1. 33R-CSi, (0001) biaxial strain, ε = +3%: DFT (r2SCAN) cell length a 3.171 Å, c 82.68 Å, mass per unit volume 3.052 g cm⁻³, average nearest-neighbor distance ⟨dNN⟩ 1.894 Å, shortest center-to-vertex distance in the C coordination polyhedron 1.891 Å, distance from C to its farthest first-shell neighbor 1.932 Å; vs expt.: unstrained CSi (33R, R3m): a = 3.08, c = 83.1 Å; unstrained CSi (phase not stated): density 3.2 g/cm³ (fibre)
2. CdMnTe2 (space group Pmm2): r2SCAN+rVV10 (remark: not the ground state) formation energy from the elements -0.52 eV per atom
3. KMg4P3 (space group R-3m): DFT (r2SCAN) lowest Γ-point phonon frequency excluding acoustic modes (imaginary reported as negative) 96.70 cm^-1
4. YZn2Zr (space group Fm-3m): hybrid DFT (HSE06) theoretical band gap Eg 0.00 eV
5. I6LaNa2Tl (space group R3), under 3 GPa: DFT (r2SCAN) low-frequency dielectric constant 7.6
6. MoS6TaV (space group P3m1): rVV10 lowest Γ-point phonon frequency excluding acoustic modes (imaginary reported as negative) 21.78 cm^-1
7. ordered In2P0.5Sb0.5Bi (space group P-4m2): MS-B86bl average volume per atom 34.6 Å3/atom
8. NiO8Re2 (space group P-3m1), (0001) biaxial strain, ε = +1%: LDA+U total magnetic moment per atom 0.18 μ_B/atom
9. Cl6CsInTl2 (space group R3): B3PW91 average volume per atom 36.9 Å3/atom
10. NbRh3 (space group Pm-3m), +1.5% biaxial strain in the (110) plane: r2SCAN+rVV10 density of states within about 0.2 eV of the Fermi energy 0.541 states/eV per atom, mean magnitude of the group velocity on the Fermi surface 5.350 10⁵ m/s
11. ordered YHf0.5Zr0.5NO2 (space group C2): MACE-MPA-0+D3(BJ) (machine-learned potential) isotropic shear modulus μ (Hill approximation) 83.40 GPa, Hill Young's modulus EH 217.9 GPa, Poisson's ratio (Voigt–Reuss–Hill average) 0.306, longitudinal sound velocity vl (polycrystalline) 6.644 km s⁻¹, vt (polycrystal) 3.509 km s⁻¹, ΘD (elastic) 493.8 K
12. SrAlF6 (space group Fm-3m), on the lattice of CaAlF6: WC density of states within about 0.2 eV of the Fermi energy 1.479 states/eV per atom
13. BRu (space group Immm): optB88-vdW theoretical band gap Eg 0.00 eV
14. chalcopyrite AgGaTe2, ε_[110] = -2.25%, uniaxial: optB88-vdW average volume per atom 32.0 Å3/atom; vs expt.: unstrained AgGaTe2 (I-42d): volume 29.51 Å³/atom (diffraction)
15. VWS3Se (space group P3m1), on the lattice of TaWS3Se: r2SCAN+D3(BJ) (remark: without LO-TO splitting) highest-frequency Γ mode without LO–TO splitting 420 cm^-1
16. O6SrTa2 (space group Pbam): MACE-MPA-0 (machine-learned potential) formation energy from the elements -3.18 eV per atom
17. In2ZnSnN4 (space group Pm): DFT (PBEsol) lowest Γ-point phonon frequency excluding acoustic modes (imaginary reported as negative) 80.49 cm^-1
18. CaRaSe2 (space group R-3m), in the unit cell of RaPbSe2: HISS (remark: without LO-TO splitting) highest-frequency Γ mode without LO–TO splitting 188 cm^-1
19. BaCaLaNbO6 (space group Cm): WC average volume per atom 15.0 Å3/atom
20. CV2 (space group P-3m1), ε_[0001] = +3%, uniaxial: hybrid DFT (HSE06) (remark: doubtful) mean magnitude of the group velocity on the Fermi surface 2.581 10⁵ m/s
21. Mo2W (space group P-1), (010) biaxial strain, ε = +3%: DFT (PBEsol) lowest Γ-point phonon frequency excluding acoustic modes (imaginary reported as negative) 116.3 cm^-1
22. Co5Ni (space group P4/mmm): PBEsol+SOC theoretical band gap Eg 0.00 eV
23. AsFLaRh (space group P4/nmm): PET-MAD-S 1.6 (machine-learned potential) c44 56.36 GPa, Poisson's ratio (Voigt–Reuss–Hill average) 0.316, longitudinal sound velocity vl (polycrystalline) 4.477 km s⁻¹, vt (polycrystal) 2.320 km s⁻¹, ΘD (elastic) 296.9 K
24. ordered In0.75Ga0.25P (space group P3m1): hybrid DFT (HSE06) formation energy from the elements -0.35 eV per atom
25. C2TaV2 (space group R-3m), in the unit cell of HfV2C2: r2SCAN-L density of states within about 0.2 eV of the Fermi energy 0.591 states/eV per atom
26. B19 MoRh (space group Pmma), ε_[010] = +2.4%, uniaxial: BEEF-vdW average volume per atom 15.1 Å3/atom
27. LiRbS2Zn (space group C2/c), (100) biaxial strain, ε = +3%: DFT (r2SCAN) distance from Zn to its farthest first-shell neighbor 2.391 Å, strain component in the direction normal to (100) -3.069 %
28. ordered Sc0.2Al0.4Ga0.4N (space group R3m): MGGAC theoretical band gap Eg 3.07 eV
29. ordered Mg0.5Cd0.25Hg0.25Te (space group Pm): SOGGA formation energy from the elements -0.44 eV per atom
30. AlFe (space group Imma), (001) biaxial strain, ε = +3%: hybrid DFT (HSE06) (remark: doubtful: it relaxed to a cell whose proportions differ from the given one's by over 8%) lowest Γ-point phonon frequency excluding acoustic modes (imaginary reported as negative) 75.64 cm^-1
31. C2Cr2Sr (space group I4/mmm), (001) biaxial strain, ε = +1%: N12 total magnetic moment per atom 0.00 μ_B/atom
32. Al3Y (space group Pm-3m), in the unit cell of Mg3Y: WC theoretical band gap Eg 0.00 eV